DFT results

With PET-OMAD-S (machine-learned potential), we obtain for Cd3HgTe4 (P3m1) an atomic volume of 34.4 A^3/atom.
With PBE, we obtain for tetragonal PbSnSSe (No. 123) (ε_[110] = +2%, uniaxial) a minimum optical phonon frequency ω$_{min}$ at the Γ point (imaginary modes negative) of -107.0 cm-1.
Calculations on cubic ordered Ge$_{0.125}$Si$_{0.875}$ (No. 215) (-2.25% biaxial strain in (001), no Poisson relaxation) with Tersoff (force field) (remark: without LO-TO splitting) yield a highest optical phonon frequency at Γ of 562 cm-1.
Calculations on rhombohedral ordered Mg$_{0.4}$Zn$_{0.6}$O (No. 160) with MACE-MPA-0 (machine-learned potential) yield an atomic volume of 12.3 A^3/atom.
With MACE-MPA-0 (machine-learned potential), we obtain for Sn2N (I41/amd) (remark: doubtful: it relaxed to a cell whose proportions differ from the given one's by over 8%; without LO-TO splitting) a highest optical phonon frequency at Γ of 414 cm-1.
Measurements on YNbO4 (C2/c) find an optical gap of 4.4 eV (luminescence excitation spectrum). Calculations on tetragonal yttrium orthoniobate (YNbO$_4$) (No. 115) with PBE yield a calculated E$_g$^dir of 2.128 eV.
With AM05, we obtain for hexagonal InBiS$_2$ (No. 187) an atomic volume of 28.4 A^3/atom.
With MACE-MPA-0+D3(BJ) (machine-learned potential), we obtain for monoclinic ordered In$_{0.125}$Ga$_{0.875}$P$_{0.125}$As$_{0.875}$ (No. 8) ((001) biaxial strain, ε = +3%) an energy relative to the unstrained structure of 15.16 meV per atom and a mean biaxial stress (tension positive) of 3.334 GPa.
Calculations on YAl3B2N6 (P3m1) with PBE yield a density of 3.757 g/cc, a mean nearest-neighbour (NN) spacing of 1.769 Å, a lattice parameter a of 3.039 Å, a length of lattice vector c of 15.22 Å and a mean bond length between the Y site and its 4 nearest neighbours of 2.155 Å.
With PBEsol, we obtain for orthorhombic ordered Ta$_{0.5}$Nb$_{0.5}$N (No. 44) a B$_0$ of 350 GPa.
Calculations on trigonal TiPbCSn (No. 156) with PBEsol yield a net spin moment of 0.26 μB per atom.
Calculations on cubic ordered LiTa$_{0.5}$Nb$_{0.5}$O$_3$ (No. 225) with r2SCAN yield a heat of formation of -2.74 eV/atom.
Calculations on Al3V3As8 (R3) with PET-OMat-S (machine-learned potential) yield an atomic volume of 25.4 A^3/atom.
In the lab, Sb2S3 (Pnma) shows a formation enthalpy of -141.8 kJ/mol (298 K). With SevenNet-l3i5+D3(BJ) (machine-learned potential), we obtain for orthorhombic diantimony trisulfide (Sb$_2$S$_3$) (No. 62) a heat of formation of -0.39 eV/atom.
Calculations on SrMg2P2 (P-3m1) with PBEsol yield a calculated E$_g$^dir of 2.073 eV.
Experimentally, InGaO3 (P63/mmc) has a volume of 11.42 Å³/atom (diffraction). Calculations on rhombohedral InGaO$_3$ (No. 161) with SevenNet-l3i5 (machine-learned potential) yield an atomic volume of 11.5 A^3/atom.